Task: estimate the PBE result for ordered Cd0.2Zn0.8S0.8Se0.2 (space group R3m) (under +2.25% shear between [1-100] and [0001]) (remark: doubtful: the differences between the cells may be largely numerical noise or rounding).
Answer: m_e* 0.13 m0

Task: estimate the revTPSS result for Rb3NbO8 (space group I-42m).
Answer: formation energy per atom -1.35 eV atom⁻¹

Task: estimate the HSEsol result for 1T-HfS2 (space group P-3m1).
Answer: computed min. direct gap 2.609 eV

Q: What does PBEsol give for RbNbO3 (space group P4mm)?
A: The mean atomic volume is 16.0 Å3/atom.
As measured, RbNbO3 (P-1) has a volume of 17.24 Å³/atom (diffraction).

Task: estimate the PBEsol result for ordered Sc0.8Al0.2N (space group R-3m) (remark: doubtful: the gap is so narrow that the bands may be crossed or inverted).
Answer: computed min. direct gap 1.220 eV

Task: estimate the LAK result for ordered Mg0.75Zn0.25O (space group Cmmm) (uniaxial strain ε = -1.6% along [010]) (remark: doubtful).
Answer: directional harmonic mean hole mass ⟨1/m_h*⟩⁻¹ 1.387 m0

Task: estimate the MACE-MPA-0 (machine-learned potential) result for HfZrSi4 (space group P2/c) (remark: without LO-TO splitting).
Answer: highest phonon wavenumber at q = 0 (without LO–TO splitting) 291 cm^-1

Task: estimate the LDA result for Nb2CAs (space group Pmc21) (P = 4.5 GPa).
Answer: DOS within ~0.2 eV of E_F 0.440 states/eV per atom